{"formula": "lithium gallium ditelluride (LiGaTe₂)", "sg": "R3̄m", "xc": "PW91", "computed energy gap [eV]": 0.0, "expt.": "LiGaTe2 (chalcopyrite, I-42d): band gap 2.31 eV"}
{"formula": "tetragonal zirconium(II) hydride", "case": "at 12 GPa", "xc": "DFT (PBEsol)", "computed energy gap [eV]": 0.0}
{"formula": "tripotassium antimonide (K₃Sb)", "sg": "P6₃/mmc", "case": "at 1.5 GPa", "xc": "HSE06 hybrid DFT", "computed energy gap [eV]": 1.1, "expt.": "K3Sb (hexagonal, P63/mmc): band gap 1.1 eV (n-type photocathode)"}
{"formula": "Ti₂NbN₃", "sg": "Pmmm", "case": "+2.25% shear strain between [001] and [010]", "xc": "vdW-DF", "computed energy gap [eV]": 0.0}
{"formula": "PrFe2GaSn", "sg": "I4mm", "xc": "DFT-LDA", "remark": "4f levels left out", "computed energy gap [eV]": 0.0}
{"formula": "delafossite silver aluminium oxide", "sg": "R3̄m", "xc": "GW (G₀W₀@PBEsol)", "computed energy gap [eV]": 1.8, "expt.": "optical gap 3.6 eV (powder, diffuse reflectance)"}
{"formula": "ordered Sn₀.₇₅Si₀.₂₅", "sg": "P6₃mc", "xc": "revPBE", "computed energy gap [eV]": 0.0}
{"formula": "cubic caesium lead chloride", "xc": "DFT (PBE)", "computed energy gap [eV]": 2.1}
{"formula": "CuPt-ordered GaP₀.₅As₀.₅", "xc": "DFT (PBE)", "computed energy gap [eV]": 1.0, "expt.": "GaP0.5As0.5 (alloy, F-43m): band gap 2.0 eV (300 K)"}
{"formula": "YScSi2O7", "sg": "C2/c", "case": "C2 order with 33% unlike pairs", "xc": "DFT (PBE)", "computed energy gap [eV]": 4.5}
{"formula": "plumbous oxide (PbO)", "sg": "Fm3̄m", "xc": "DFT (PBEsol)", "computed energy gap [eV]": 0.0, "expt.": "PbO (P4/nmm): band gap 1.94 eV (an indirect gap, at 300 K, by optical absorption, on a single crystal)"}
{"formula": "Mn6RuPd", "sg": "P-6m2", "xc": "SCAN", "computed energy gap [eV]": 0.0}
{"formula": "In₂GaSb₃", "sg": "Imm2", "case": "-4.5% uniaxial strain along [010], other dimensions held", "xc": "r2SCAN meta-GGA", "remark": "doubtful: the gap is so narrow that the bands may be crossed or inverted", "computed energy gap [eV]": 0.1}
{"formula": "Sc₂InN₃", "sg": "Immm", "case": "at 6 GPa", "xc": "HSEsol", "computed energy gap [eV]": 2.2}
{"formula": "Ta₃AlC₂", "sg": "P6₃/mmc", "case": "+1.5% biaxial strain in the (10-10) plane, other dimensions held", "xc": "optB88-vdW", "computed energy gap [eV]": 0.0}
{"formula": "AuO₄I", "sg": "I4̄2m", "xc": "r2SCAN+D3(BJ)", "computed energy gap [eV]": 0.0}
{"formula": "ordered Cd₀.₅Hg₀.₅S₀.₅Te₀.₅", "sg": "Pmm2", "case": "+2% biaxial strain in the (001) plane", "xc": "PBE0", "computed energy gap [eV]": 1.3}
{"formula": "wurtzite germanium carbide", "xc": "WC", "computed energy gap [eV]": 2.3}
{"formula": "WMo₂S₆", "sg": "Cm", "xc": "optB88-vdW", "computed energy gap [eV]": 1.0}
{"formula": "ordered K₁.₅Na₀.₅SeO₄", "sg": "P3̄m1", "case": "on the lattice of K3NaS2O8", "xc": "LAK", "computed energy gap [eV]": 4.9}
{"formula": "cubic perovskite YRh₃B", "case": "+1.5% biaxial strain in the (110) plane", "xc": "DFT (PBE)", "computed energy gap [eV]": 0.0, "expt.": "unstrained YRh3B (Pm-3m): band gap 0 eV (a metal, no gap)"}
{"formula": "LuVHg", "sg": "I4mm", "xc": "DFT (PBEsol)", "remark": "not the ground state", "computed energy gap [eV]": 0.0}
{"formula": "Y₂GeSiO₇", "sg": "Cm", "xc": "r2SCAN meta-GGA", "computed energy gap [eV]": 5.0}
{"formula": "ScIn₂GaO₆", "sg": "R3", "xc": "RPBE", "computed energy gap [eV]": 2.8}